* Mg2GeSiO6 in Cc: r2SCAN cell volume per atom 11.3 A^3/atom
* tetragonal FeTe in P4/nmm: LDA cell volume per atom 20.7 A^3/atom [experiment: FeTe (P63/mmc): volume = 17.67 Å³/atom (diffraction)]
* YAl3N4 in P3m1, on the lattice of InAl3N4: HSE06 theoretical smallest direct gap 3.740 eV
* MoTe2, sheet, -1.6% uniaxial strain in its plane, at right angles to a shortest lattice vector: LDA (remark: without LO-TO splitting) top zone-centre optical mode 296 1/cm
* ZnPtZr4 in C2/m, under biaxial strain of +1% in the (001) plane: PBEsol largest Zn–ligand distance in the first coordination shell 2.894 Å, strain perpendicular to the (001) plane -0.900 %
* Co2CuS4 in Fd-3m: PBEsol minimum optical phonon frequency ω_min at the Γ point (imaginary modes negative) 139.3 1/cm
* Ti3Nb5N8 in P2/m, -3% axial strain along [010] at fixed cross-section: optB88-vdW (remark: doubtful: the average over energy may be far from the value at the Fermi level itself, and can even change the other way) D(E) averaged from about 0.4 eV below to about 0.4 eV above EF 0.435 states/eV per atom
* ordered MoSe1.75Te0.25 in Pm, under biaxial strain of +3% in the (001) plane: PBE+D3(BJ) cell volume per atom 21.2 A^3/atom